Benchmark for La3Pd4Ge4 (Immm)

Debye temperature
- calculated, DFT-r2SCAN: 241 K
- experiment: 256 K (U3Ni4Si4-type, calorimetric, thermal relaxation calorimetry)

Superconducting temperature
- calculated, DFT-r2SCAN: 4.3 K
- calculated, r2SCAN, by Allen and Dynes formula: 4.8 K
- calculated, r2SCAN, by McMillan's formula: 4.6 K
- experiment: 2.75 K
- experiment: 2.5 K (at the onset of the transition, from the heat capacity, on a polycrystal)

Electron-phonon coupling
- calculated, DFT-r2SCAN: 0.83
- experiment: 0.55 (polycrystal, by McMillan's formula, McMillan formula from Tc and calorimetric Debye temperature)

Band gap
- calculated, DFT-PBEsol: 0.00 eV
- calculated, DFT-r2SCAN: 0.00 eV
- calculated, r2SCAN+rVV10: 0.00 eV
- experiment: 0 eV (a metal, no gap)